First-principles data

Compound  Space group  Case  Theory  Result  measured
Ti₃CuS₆  P3̄m1  -  DFT-r2SCAN  density 3.66 g/cm3; signed distance to the hull of all other phases (positive above) 73 meV/atom; E_coh per atom 4.89 eV/atom; DOS(E_F) 0.41 per eV per atom  -
Mn₂IBrCl₂  R3m  -  r²SCAN+rVV10  maximum on-site magnetic moment 4.48 Bohr magnetons; saturation magnetization 0.00 T; magnetic energy difference ΔE = E_other − E_FM (lowest-energy other order) -1 meV per magnetic atom  -
InTlCs₂Cl₆  Fm3̄m  -  r²SCAN+rVV10  ΔH_f -1.82 eV/atom  -
silver antimony sulfide (AgSbS₂)  R3  -  r²SCAN+rVV10  density 4.70 g/cm3; signed distance to the hull of all other phases (positive above) 90 meV/atom; E_coh per atom 3.20 eV/atom  AgSbS2 (phase not stated): density 5.2 g/cm³
HfSeS  P3̄m1  -  r²SCAN+rVV10  net magnetic moment μ 0.00 μB/atom  -
TaScSrBaO₆  I4̄  -  DFT-HSE06  net magnetic moment μ 0.00 μB/atom  -
MnMgTl₂O₆  R3̄  -  DFT-r2SCAN  net magnetic moment μ 0.00 μB/atom  -
Zn₃Lu  P6₃/mmc  -  DFT-r2SCAN  average volume per atom 17.3 Å^3/atom  -
Hg₂AgAsS₄  Cm  -  r²SCAN+rVV10  net magnetic moment μ 0.00 μB/atom  -
BaNiC2  I-4m2  -  r²SCAN+rVV10  average volume per atom 20.6 Å^3/atom  -
Eu₂O₂Br  I4/mmm  -  DFT-PBE  density 6.33 g/cm3; signed distance to the hull of all other phases (positive above) 20 meV/atom; E_coh per atom 5.04 eV/atom; DOS(E_F) 2.03 per eV per atom  -
Ni₅O₆  P4/mmm  -  DFT-r2SCAN  average volume per atom 9.3 Å^3/atom  -
P₂NH₃S₂  P1  -  PBE+D3  density 1.87 g/cm3  -
Mg2MnRh  Fm-3m  -  DFT-r2SCAN  net magnetic moment μ 0.00 μB/atom  -
InPO3  P-43m  -  DFT-PBE  density 2.19 g/cm3; signed distance to the hull of all other phases (positive above) 131 meV/atom; E_coh per atom 4.73 eV/atom  -
SeBrF  P2₁  -  r²SCAN+D4  lattice energy (E_latt) 56.9 kJ/mol  -
U2RuIr5  P4/mmm  -  DFT-r2SCAN  average volume per atom 16.2 Å^3/atom  -
K3Au(CN)2  P-3m1  -  DFT-r2SCAN  net magnetic moment μ 0.00 μB/atom  -
SnMnO₄  I4₁md  -  DFT-r2SCAN  calculated band gap E_g 1.43 eV  -
Ca3Ga2N4  C2/c  -  DFT-PBE  net magnetic moment μ 0.00 μB/atom  -
lithium metagermanate (Li₂GeO₃)  Cmc2₁  -  DFT-r2SCAN  anodic limit vs. Li 3.65 V; theoretical Li capacity of the first oxidation plateau 239 mAh/g; first-step Li uptake capacity 199 mAh/g  -
Fe₄Cs₇As₄I₅  P4/mmm  -  DFT-r2SCAN  net magnetic moment μ 0.00 μB/atom  -
MoCl3  Pm-3m  -  r²SCAN+U+rVV10  average volume per atom 29.5 Å^3/atom  MoCl3 (C2/c): volume 22.32 Å³/atom (diffraction)
Re₃KO₂N₄  Amm2  element: K  PBEsol, harmonic  lowest zone-centre optic phonon wavenumber calculated with PBEsol (negative when imaginary) 74 cm⁻¹; highest Γ-point phonon frequency without LO-TO splitting (PBEsol) 781 cm⁻¹; lowest phonon frequency at cell-doubling q-points (PBEsol, negative if imaginary) 17 cm⁻¹; most negative phonon frequency (PBEsol, 0 if no imaginary modes) 0 cm⁻¹; maximum phonon frequency (PBEsol) 782 cm⁻¹; centroid of the PBEsol phonon density of states 420 cm⁻¹  -